DFT results

When ThBa3Se7 (space group No. 44) is calculated with revTPSS, the formation energy is -1.77 eV/atom.
When Cu2Y (space group No. 74) is calculated with vdW-DF2, the bulk modulus is 71 GPa.
When Heusler LiPd2Ge (space group Fm-3m) is calculated with r²SCANh, the lattice constant a is 6.009 Å. When LiPd2Ge (Fm-3m) is measured, a = 6.008 Å (Heusler L21, 300 K, powder XRD).
We ran vdW-DF3-opt2 on Fe2Ge3 (space group No. 116) and found that its volume is 13.5 Å³/atom.
We ran r²SCAN+rVV10 on cubic Laves phase Ni2Sc and found that its cohesive energy is 5.16 eV per atom.
We ran r²SCAN, corrected for spin-orbit coupling on D022 Pd3Ta and found that its formation energy is -0.48 eV/atom. When it is measured, the formation enthalpy is -0.3742 eV/atom (direct synthesis calorimetry at 1473 K).
We ran r2SCAN on antifluorite lithium selenide and found that its computed band gap is 3.48 eV.
When Mn15Si26 (space group No. 122) is calculated with LDA, the lattice constant a is 5.399 Å and the lattice constant c is 64.007 Å. When it is measured, a = 5.525 Å (298 K).
We ran rev-vdW-DF2 on CuSCN (space group Pbca) and found that its lattice constant a is 6.590 Å, its lattice constant b is 11.021 Å and its lattice constant c is 7.148 Å. Experimentally, it has a = 6.662, b = 10.994, c = 7.224 Å (diffraction, on the paper's own axes).
We ran PBE+D3 on ZnWO4 (zinc tungstate) (space group No. 13) (remark: without LO-TO splitting) and found that its highest zone-center phonon frequency is 873 cm-1. Measurements on it find a highest zone-centre phonon of 906.9 cm⁻¹ (wolframite, 298 K, highest Raman-active mode, Ag; infrared modes not listed, Raman spectroscopy).
We ran HSE06 on OsO4 (osmium(VIII) oxide) (space group No. 15) and found that its lattice constant a is 9.979 Å, its lattice constant b is 4.954 Å, its lattice constant c is 9.237 Å and its cell angle β is 116.34 degrees.
When forsterite (Mg2SiO4) (space group Pnma) is calculated with HSE06, the computed least direct gap is 6.69 eV. In experiments on it, the band gap is 8.8 eV (forsterite).
When anglesite (lead(II) sulfate) is calculated with HSE06, the formation energy is -1.49 eV/atom. When it is measured, the formation enthalpy is -920 kJ/mol (orthorhombic).
When Cs2SnI6 (space group Fm-3m) is calculated with HSE06+D3 (remark: the highest of several), the LO phonon at Γ is 187 cm⁻¹.
We ran revPBE on beta-manganese(II) sulfide (space group No. 216) and found that its lattice constant a is 5.553 Å. As measured, it has a = 5.6 Å (β, cF8).
When AgYbGe (space group No. 189) is calculated with B3LYP, the net magnetic moment is 0.00 μB/atom.
When RbCoF3 (rubidium cobalt fluoride) (space group No. 221) is calculated with PBE+D3, the static dielectric constant is 7.9. Measurements on it find a static permittivity of 6.14 (capacitance at 100 kHz).
When natrotantite (Ta4Na2O11) is calculated with HSEsol, the computed band gap is 5.07 eV. In the lab, it shows a band gap of 4.3 eV (powder).
We ran HSE06 on antifluorite rubidium sulphide and found that its computed band gap is 2.90 eV.
We ran HLE17 on Pb2O3 (lead sesquioxide) (space group No. 14) (on the r2SCAN structure) and found that its computed band gap is 1.35 eV.
We ran BLYP on NiCr2O4 (nickel chromite) (space group No. 227) and found that its volume is 10.7 Å³/atom. In experiments on it, the volume is 10.24 Å³/atom (302 K, diffraction).
When CrP4 (chromium tetraphosphide) (space group No. 15) is calculated with BEEF-vdW, the spin moment of Cr is 0.58 μB.
We ran vdW-DF3-opt2 on crocoite (lead chromate) and found that its elastic constant C33 is 79.1 GPa, its elastic constant C44 is 25.7 GPa and its elastic constant C66 is 17.2 GPa.
When CaTi2O4-type magnesium chromite is calculated with r²SCANh, the bulk modulus is 210 GPa. When it is measured, the bulk modulus is 185.4 GPa (with its pressure derivative fixed at 4, by x-ray diffraction under pressure).